HfO₂ (hafnium oxide) [Pmn2₁, #31]; HSE06 hybrid DFT; theoretical energy gap 5.48 eV; vs lab value: HfO2 (phase not stated): band gap 5.8 eV (approximate)
WTiSSe₃ [C2/m, #12], pressure: 0.5 GPa; rev-vdW-DF2; theoretical energy gap 0.00 eV
Lu2Ru2O7 [Fd-3m]; rSCAN; theoretical energy gap 0.00 eV
1T-HfTe₂ [P3̄m1, #164]; OFR2; theoretical energy gap 0.00 eV
BaSrCoVO6 [F-43m]; optB88-vdW; theoretical energy gap 0.15 eV
Ga2Sb4N3P3 [P3m1], on the lattice of Ga2Al4N3P3; HSEsol; theoretical energy gap 0.00 eV
C₁₀H₂₀MgO₁₂ [P1̄, #2], pressure: 1 GPa; optB88-vdW; theoretical energy gap 3.17 eV
Sc₆PtSe₂ (scandium platinum selenide) [P6̄2m, #189]; HSE06 hybrid DFT; theoretical energy gap 0.00 eV
L12 YPd₃ [Pm3̄m, #221], using the NpPd₃ cell parameters; HSE06 hybrid DFT; theoretical energy gap 0.00 eV; vs lab value: unstrained YPd3 (Pm-3m): band gap 0 eV (a metal, no gap)
Y₃PdIn₅ intermetallic [P6̄2m, #189], ε_[11̄00] = -0.75%, uniaxial; HISS; theoretical energy gap 0.00 eV
ScIn₂AlN₄ (scandium indium aluminum nitride) [P4/mmm, #123]; r2SCAN0; theoretical energy gap 2.89 eV
Sc₃Ti₃FeBiSb [P6̄2m, #189]; MVS; theoretical energy gap 0.00 eV
MgIn₂SiN₄ [I4̄2m, #121]; HSE06 hybrid DFT; theoretical energy gap 2.51 eV
Nb₈CuNi₃Pt₁₂ intermetallic [R3̄m, #166]; BEEF-vdW; theoretical energy gap 0.00 eV
PtMn [P4/mmm], +2.25% uniaxial strain along [100]; HSE06 hybrid DFT; theoretical energy gap 0.00 eV; vs lab value: unstrained PtMn (P4/mmm): band gap 0 eV (metallic, no gap)
Sr₂Ag₂PSb [P6̄m2, #187], pressure: 0.5 GPa; HSE06 hybrid DFT (remark: doubtful); theoretical energy gap 0.32 eV
Sc4Pt2PdNi [R-3m], at 4 GPa; r2SCAN meta-GGA; theoretical energy gap 0.00 eV
SrHSeBr [Cmc21], on the lattice of BaHSeBr; r2SCAN meta-GGA; theoretical energy gap 3.49 eV
Ge2SSe3 [Cm]; HSE06+D3(BJ); theoretical energy gap 2.12 eV
Pt₄MgGa₅ intermetallic [Cm, #8], under uniaxial strain of +2% in the [001] direction, other dimensions fixed; r2SCAN meta-GGA; theoretical energy gap 0.00 eV
C₁₂H₆N₂O₂S₂ [P2₁/c, #14]; TASK; theoretical energy gap 1.30 eV
Cs₂TeO₂F₄ [I4/mmm, #139]; HSE06 hybrid DFT; theoretical energy gap 5.31 eV
WVSTe₃ [P3m1, #156], using the WMoSTe₃ cell parameters; TASK; theoretical energy gap 0.00 eV
CsSe₃ (cesium selenide) [P1̄, #2]; r2SCAN meta-GGA; theoretical energy gap 1.21 eV
InSe (indium selenide) [I4/mmm, #139], (110)-plane biaxial strain: -3%; HSE12s (remark: doubtful); theoretical energy gap 0.27 eV; vs lab value: unstrained InSe (phase not stated): band gap 1.3 eV (298 K, direct, bulk)
CTe₂ [Cmce, #64], pressure: 2 GPa; HSE06 hybrid DFT; theoretical energy gap 0.00 eV
KAg₂PCl₆ [R3, #146]; HSE06 hybrid DFT; theoretical energy gap 4.04 eV
FeNi6Ge [P4/mmm], -0.8% uniaxial strain along [001]; DFT (PBEsol); theoretical energy gap 0.00 eV
In₆AlGaPtO₈ [F4̄3m, #216]; HSE06 hybrid DFT; theoretical energy gap 1.75 eV
FeIr₄ intermetallic [C2/m, #12], (001)-plane biaxial strain: -2%; HSE06 hybrid DFT; theoretical energy gap 0.00 eV
Ag5Au2 [I4/mmm], +2% biaxial strain in the (100) plane, other dimensions held; HSE06 hybrid DFT; theoretical energy gap 0.00 eV
BaMnAlIn₂ intermetallic [P4/mmm, #123]; HSE06 hybrid DFT; theoretical energy gap 0.00 eV